{"formula": "Sc₂Au₄PtMgO₈", "sg": "C2/m", "xc": "r²SCAN", "bulk modulus [GPa]": 145}
{"formula": "Bi₇Li₆Te₁₄(0 0 1) surface", "sg": "P2/m", "xc": "r2SCAN+rVV10", "surface energy [J/m2]": 0.2}
{"formula": "RbNaCu2Te2", "sg": "P-3m1", "xc": "r²SCAN", "density [g/cm³]": 4.99, "energy above competing phases [meV/atom]": 26, "cohesive energy [eV/atom]": 3.01}
{"formula": "Os₁₆CsSi₁₄Sb₂", "sg": "Pmn2₁", "xc": "r²SCAN", "volume [Å³/atom]": 16}
{"formula": "MgBe₂P₂O₈(011̄1) surface", "sg": "P3̄", "xc": "r²SCAN", "ionization potential [eV]": 7.7}
{"formula": "CrAgO₄", "sg": "Cmcm", "xc": "r2SCAN+U", "formation energy [eV/atom]": -1.1}
{"formula": "Be₇C₂N₂(1 1 0) surface", "sg": "Fd3̄m", "xc": "r²SCAN", "remark": "may be polar", "surface energy [J/m2]": 2.1}
{"formula": "Ga₃BAs₄", "sg": "I4̄2m", "xc": "r²SCAN", "shear modulus [GPa]": 60, "Young's modulus [GPa]": 145}
{"formula": "Co3Ni2Cu", "sg": "P4/mmm", "xc": "r²SCAN", "formation energy [eV/atom]": 0.0}
{"formula": "Ru₄Na₃O₁₂", "sg": "R3̄", "xc": "r²SCAN", "largest atomic moment [μB]": 1.18, "magnetisation [T]": 0.00, "size of the spin polarisation at Fermi level [%]": 14}
{"formula": "W3TeSe5", "sg": "Cm", "xc": "r2SCAN+rVV10", "calculated least direct gap [eV]": 1.32}
{"formula": "Ti₂Si", "sg": "Fddd", "xc": "r²SCAN", "volume [Å³/atom]": 16}
{"formula": "Co₅O₈", "sg": "P3̄m1", "xc": "r2SCAN+U+rVV10", "remark": "the magnetic order is undecided", "magnetic moment [μB/atom]": 0.1}
{"formula": "ScTiSb", "sg": "P63/mmc", "xc": "r2SCAN+rVV10", "volume [Å³/atom]": 20}
{"formula": "Ta₂Sb₃S₄", "sg": "P3̄m1", "xc": "r2SCAN+D4", "formation energy [eV/atom]": -0.7}
{"formula": "ZrSc₂Ge₃", "sg": "Cmcm", "xc": "r²SCAN", "calculated band gap [eV]": 0.0}
{"formula": "Nb4FeOs3Sb4", "sg": "P-43m", "xc": "r²SCAN", "bulk modulus [GPa]": 190}
{"formula": "(C₁₆H₁₇ONSe)(C₁₆H₁₇O₂N)", "sg": "P1", "case": "(1 1 0) slab", "xc": "r2SCAN+D4", "surface energy [J/m2]": 0.1}
{"formula": "W₃AlN₆(0001) surface", "sg": "P6₃/mcm", "xc": "r²SCAN", "surface energy [J/m2]": 2.1}
{"formula": "MoMgRa₂O₆", "sg": "Fm3̄m", "xc": "r²SCAN", "density [g/cm³]": 7.98, "energy above competing phases [meV/atom]": -29, "cohesive energy [eV/atom]": 5.51}
{"formula": "TiGe₂O₆", "sg": "Pmn2₁", "xc": "DD-r2SCANH with spin-orbit coupling", "calculated band gap [eV]": 4.0}
{"formula": "V₅S₉", "sg": "C2", "xc": "r²SCAN", "density [g/cm³]": 3.63, "energy above competing phases [meV/atom]": 30, "cohesive energy [eV/atom]": 4.66, "states at Fermi level [per eV per atom]": 0.22}
{"formula": "HgBaKSeSF(0 0 1) surface", "sg": "Pmmn", "xc": "r2SCAN+rVV10", "surface energy [J/m2]": 0.2}
{"formula": "NaBC", "sg": "P63/mmc", "xc": "r²SCAN", "density [g/cm³]": 2.69, "energy above competing phases [meV/atom]": 19, "cohesive energy [eV/atom]": 5.08}
{"formula": "lithium tungsten oxide-I(31̄2̄1) surface", "xc": "r²SCAN", "surface energy [J/m2]": 0.5}
{"formula": "LiNaTeS₃(0 1 2) surface", "sg": "P2₁/c", "xc": "r²SCAN", "surface energy [J/m2]": 0.2}
{"formula": "SnGe₁₅Si₈", "sg": "P4̄2m", "xc": "r²SCAN", "formation energy [eV/atom]": 0.0}
{"formula": "Nb₃BiNa₁₁KO₁₆", "sg": "Cm", "xc": "r2SCANh", "calculated band gap [eV]": 3.7}
{"formula": "Ac2MoO6", "sg": "I41/acd", "case": "(114) surface", "xc": "r²SCAN", "surface energy [J/m2]": 0.7}
{"formula": "Hf₇MgO₆N₆", "sg": "Pa3̄", "xc": "r²SCAN", "density [g/cm³]": 9.72, "energy above competing phases [meV/atom]": 7, "cohesive energy [eV/atom]": 7.32}
{"formula": "TaZrSi₄", "sg": "F222", "case": "slab: large", "xc": "r²SCAN", "adsorption energy of H by r2SCAN [eV]": -0.19, "adsorption energy of S by r2SCAN [eV]": -2.22, "adsorption energy of H less that of S by r2SCAN [eV]": 2.03}
{"formula": "CdAgCsS₂", "sg": "Cccm", "experimental value": "CdAgCsS2 (alloy, I4/mmm): band gap = 2.42 eV (diffuse reflectance)", "xc": "HSE06", "calculated least direct gap [eV]": 3.27}